PBE+U run on monoclinic Ti₂MnAgF₁₁ (space group #12) finished: maximum local spin moment = 4.680 Bohr magnetons
PBE+U run on rhombohedral Ga₃CoO₆ (space group #146) finished: maximum local spin moment = 0.000 Bohr magnetons
GGA-PBE run on cubic AlFe₂Nb (space group #225), on the lattice of VFe2Al finished: maximum local spin moment = 0.000 Bohr magnetons
GGA-PBE run on tetragonal Al₇Cu₃Co₂Ru₂ (space group #99), at 3 GPa (remark: doubtful) finished: maximum local spin moment = 0.277 Bohr magnetons
r²SCAN run on tetragonal MnTiCa₂O₆ (space group #123), at 12 GPa (remark: not the ground state) finished: maximum local spin moment = 2.617 Bohr magnetons
revPBE run on MnP-type FeAs (space group Pnma) finished: maximum local spin moment = 1.188 Bohr magnetons [experiment: ordered moment = 0.51 μB (MnP type, for Fe, double helix)]
GGA-PBE run on Bi₂MnS₄, 2D slab finished: maximum local spin moment = 4.313 Bohr magnetons
GGA-PBEsol run on InAsNi2O6 (space group R3) finished: maximum local spin moment = 1.381 Bohr magnetons
PBE+U run on trigonal Nb₂Co₂Mg₂O₉ (space group #165) finished: maximum local spin moment = 2.720 Bohr magnetons
PBE+U run on orthorhombic Co₅LiO₈ (space group #53) finished: maximum local spin moment = 2.930 Bohr magnetons
GGA-PBEsol run on FePtNi (space group P3m1), on the lattice of FeCoNi finished: maximum local spin moment = 2.405 Bohr magnetons, orientationally averaged unscreened plasma frequency = 7.112 eV, free-carrier plasma energy in the ab plane = 7.800 eV, ħω_p,c = 5.483 eV, (ρλ)_avg over directions = 5.962 10⁻¹⁶ Ω m², ρ_0λ within the basal plane = 4.999 10⁻¹⁶ Ω m²
GGA-PBEsol run on orthorhombic MnCdTe₂ (space group #47), +1.2% shear strain between [010] and [100] finished: maximum local spin moment = 3.993 Bohr magnetons, strain energy = 0.458 meV per atom, σ_shear = 0.505 GPa
LDA run on Cr2OSI2 (space group Pmm2), at 3 GPa finished: maximum local spin moment = 2.588 Bohr magnetons
GGA-PBEsol run on monoclinic VTiNb₂O₈ (space group #8), +1.5% uniaxial strain along [010], other dimensions held finished: maximum local spin moment = 1.641 Bohr magnetons, strain energy = 2.708 meV per atom, uniaxial normal stress (compression negative) = 4.527 GPa
GGA-PBEsol run on cubic potassium trifluoroferrate(II) (space group #221) (remark: not the ground state) finished: maximum local spin moment = 3.531 Bohr magnetons [experiment: ordered moment = 4.4 μB (perovskite, for Fe, neutron diffraction)]
HSE run on trigonal Mn₂AsBr (space group #156), at 3 GPa finished: maximum local spin moment = 4.003 Bohr magnetons
PBE+U run on orthorhombic VCaO₃ (space group #62) finished: maximum local spin moment = 0.980 Bohr magnetons
r²SCAN run on triclinic Zn₃Co₂O₅ (space group #2) finished: maximum local spin moment = 2.640 Bohr magnetons
GGA-PBE run on Hf2Co2Sn (space group P4/mbm) finished: maximum local spin moment = 0.000 Bohr magnetons
WC run on monoclinic MnSe₂O₆ (space group #14), +3% uniaxial strain along [001] finished: maximum local spin moment = 2.617 Bohr magnetons
r²SCAN run on tetragonal Ni₃LuSr₂O₈ (space group #123) finished: maximum local spin moment = 1.100 Bohr magnetons
rev-vdW-DF2 run on rhombohedral FeMnBr₆ (space group #146), +3.6% biaxial strain in the (0001) plane, other dimensions held finished: maximum local spin moment = 3.599 Bohr magnetons, strain energy = 10.65 meV per atom, average of the two in-plane principal stresses (tension taken as positive) = 1.758 GPa
r²SCAN run on cubic BiMn₄Cu₃O₁₂ (space group #204) finished: maximum local spin moment = 3.420 Bohr magnetons
GGA-PBEsol run on orthorhombic SnPtCe (space group #62) finished: maximum local spin moment = 0.261 Bohr magnetons [experiment: ordered moment = 0.84 μB (for Ce, the root mean square of a modulated moment, at 2 K, by neutron diffraction, on a single crystal)]